Calculated properties

| Formula | Space group | System | Theory | Remark | Result | lab value |
|---|---|---|---|---|---|---|
| ordered Rb₀.₅Na₀.₂₅Li₀.₂₅Br | #99 | - | WC | - | mean atomic volume 33.6 A^3/atom | - |
| InAl₃P₃Bi | #156 | under 1.5 GPa | r²SCAN | doubtful: the gap is so narrow that the bands may be crossed or inverted | theoretical Eg 0.09 eV | - |
| W₂GeP | #35 | - | GGA-PBEsol | - | mean atomic volume 14.3 A^3/atom | - |
| HfS3 | P21/m | - | HSE06+D3(BJ) | - | theoretical minimum direct band gap 1.997 eV | HfS3 (monoclinic ZrSe3-type, P21/m): smallest direct gap 2.3 eV (nanostructure, UV-vis-NIR absorption) |
| ZrMnCo3Cu | R3m | - | DFT-LDA | - | total magnetic moment per atom 0.65 μB per atom | - |
| ordered NaBa₀.₅Sr₀.₅P | #115 | - | GGA-PBEsol | - | ε(0) 10.8 | - |
| NbSi₂ | #63 | (001) in-plane biaxial strain of -1.2% | GGA-PBEsol | without LO-TO splitting | maximum zone-center phonon frequency (no LO-TO splitting) 449 cm-1 | - |
| Mg₄BeSe₂Te₃ | #44 | - | HSE | - | theoretical minimum direct band gap 2.804 eV | - |
| AlZn₃ | #166 | (0001) in-plane biaxial strain of -3% | HSE | doubtful: it relaxed to a cell whose proportions differ from the given one's by over 8%; without LO-TO splitting | maximum zone-center phonon frequency (no LO-TO splitting) 263 cm-1 | - |
| chalcopyrite ZnSiAs2 | I-42d | at 1.5 GPa | GW (G0W0 from r²SCAN) | - | theoretical minimum direct band gap 1.644 eV | ZnSiAs2 (chalcopyrite, I-42d) at ambient pressure: smallest direct gap 2.13 eV (298 K) |
| C₂H₃AuClN | #11 | - | optB86b-vdW | doubtful: it includes the strain energy of another functional's geometry | heat of formation -0.08 eV/atom | - |
| Mo₃Al₅ | #65 | - | HSE | doubtful: it includes the strain energy of another functional's geometry | heat of formation -0.18 eV/atom | - |